As measured, Co0.5Ni0.5 (alloy, Fm-3m) has a saturation moment per atom of 1.14 μB. As measured, NiCo (alloy, Fm-3m) has an ordered moment of 1.8 μB (for Co, neutron diffuse scattering). According to r2SCAN, hexagonal NiCo [P6̄m2] has a highest magnetic moment on any atom of 1.98 μ_B, a Js of 1.41 T, a modulus of the electron spin polarization P(EF) of 71 % and a ferromagnetic stabilization energy relative to the lowest competing magnetic order of 110 meV per magnetic atom.
In experiments on NiSO4 (Cmcm), the ordered moment is 2.1 μB (CrVO4 type, for Ni, neutron diffraction). According to r2SCAN, orthorhombic nickel sulfate (NiSO₄) [Cmcm] has a highest magnetic moment on any atom of 1.68 μ_B, a Js of 0.00 T and a ferromagnetic stabilization energy relative to the lowest competing magnetic order of -16 meV per magnetic atom.
According to r2SCAN+U, monoclinic CoCsCl₄ [C2/c] (remark: the magnetic order is undecided) has a highest magnetic moment on any atom of 2.08 μ_B, a Js of 0.13 T and a ferromagnetic stabilization energy relative to the lowest competing magnetic order of 0.0 meV per magnetic atom.
At the PBE level, triclinic MoCl₃·H₂O [P1̄] shows a highest magnetic moment on any atom of 1.04 μ_B, a Js of 0.00 T and a ferromagnetic stabilization energy relative to the lowest competing magnetic order of -415 meV per magnetic atom.
At the r2SCAN+U level, Mn3GaO6 [Ia-3] shows a highest magnetic moment on any atom of 3.33 μ_B, a Js of 0.00 T and a ferromagnetic stabilization energy relative to the lowest competing magnetic order of -15 meV per magnetic atom.
According to r2SCAN+U, rhombohedral Fe₁₁NaO₁₇ [R3m] has a highest magnetic moment on any atom of 3.95 μ_B, a Js of 0.00 T and a ferromagnetic stabilization energy relative to the lowest competing magnetic order of -251 meV per magnetic atom.
At the r2SCAN+U level, trigonal MnLi₂TeO₆ [P3̄1c] shows a highest magnetic moment on any atom of 2.58 μ_B, a Js of 0.00 T and a ferromagnetic stabilization energy relative to the lowest competing magnetic order of -3 meV per magnetic atom.
According to r2SCAN, orthorhombic Be₂Ti₅B₄ [Immm] has a highest magnetic moment on any atom of 0.60 μ_B, a Js of 0.00 T, a modulus of the electron spin polarization P(EF) of 0.0 % and a ferromagnetic stabilization energy relative to the lowest competing magnetic order of -8 meV per magnetic atom.